SCAN+rVV10 run on CaMg₂MnSe₄ (Fmmm), bismuth at the selenium position (BiSe) (next to 1 Ca, 4 Mg and 1 Mn), on 1 of 16 sublattice sites (remark: doubtful: the moment doesn't fit the electron count, so bands are partly filled on this k-mesh) finished: calculated widest gap near the Fermi level = 0.823 eV, calculated gap between filled and empty levels = 0.000 eV
PBEsol run on CdMgSe₄Zn₂ (Pmm2), beryllium at the magnesium position (BeMg), on 1 of 4 sublattice sites finished: calculated widest gap near the Fermi level = 1.225 eV, calculated gap between filled and empty levels = 1.225 eV
HSE06 run on NiO₄W (P2/c) (remark: not the ground state) finished: calculated widest gap near the Fermi level = 3.612 eV, calculated gap between filled and empty levels = 3.612 eV, largest spin moment on one atom = 1.757 μB; vs expt.: band gap 3.0 eV (monoclinic wolframite, powder, 300 K, optical absorption), ordered moment 2.25 μB (for Ni, by neutron diffraction, on a single crystal)
HSEsol run on IrO₄Rb₄ (I4/m) (remark: not the ground state) finished: calculated widest gap near the Fermi level = 2.169 eV, calculated gap between filled and empty levels = 2.169 eV, largest spin moment on one atom = 1.435 μB
r2SCAN+D3(BJ)-ATM run on Al₂As₇Ga₄In (R3m), neutral antisite aluminum on the gallium sublattice (AlGa) (site 4 of 4), 42 atoms per supercell finished: calculated widest gap near the Fermi level = 0.762 eV, calculated gap between filled and empty levels = 0.762 eV
rVV10 run on CHgN₂ (P2₁/c), germanium at the nitrogen position (GeN) (3-fold site), on 1 of 16 sublattice sites finished: calculated widest gap near the Fermi level = 1.357 eV, calculated gap between filled and empty levels = 0.000 eV
HSE06 run on Al₃As₄Ga₃Sb₂ (Pmm2), neutral native aluminum interstitial (Alᵢ), 24 atoms per supercell finished: calculated widest gap near the Fermi level = 0.280 eV, calculated gap between filled and empty levels = 0.000 eV
HSE06 run on BaCuSeF (P4/nmm) finished: calculated widest gap near the Fermi level = 2.579 eV, calculated gap between filled and empty levels = 2.579 eV; vs expt.: band gap 3.0 eV (optical measurement)
CAM-B3LYP run on FrLiPo₂Zn (I4̄m2) finished: calculated widest gap near the Fermi level = 3.449 eV, calculated gap between filled and empty levels = 3.449 eV
HSE06 run on β-HgS (F4̄3m), zirconium at the mercury position (ZrHg), 6.25% Zr doping finished: calculated widest gap near the Fermi level = 0.532 eV, calculated gap between filled and empty levels = 0.000 eV; vs expt.: HgS (F-43m): optical gap 0.54 eV (film, absorption edge from transmission and reflection)
HSE06 run on Cd7HgSe8 (P3m1), S substituting for Se (site 4 of 8), 1 in 24 finished: calculated widest gap near the Fermi level = 1.195 eV, calculated gap between filled and empty levels = 1.195 eV
TM run on RbAg3Te2 (P-1) finished: calculated widest gap near the Fermi level = 0.383 eV, calculated gap between filled and empty levels = 0.383 eV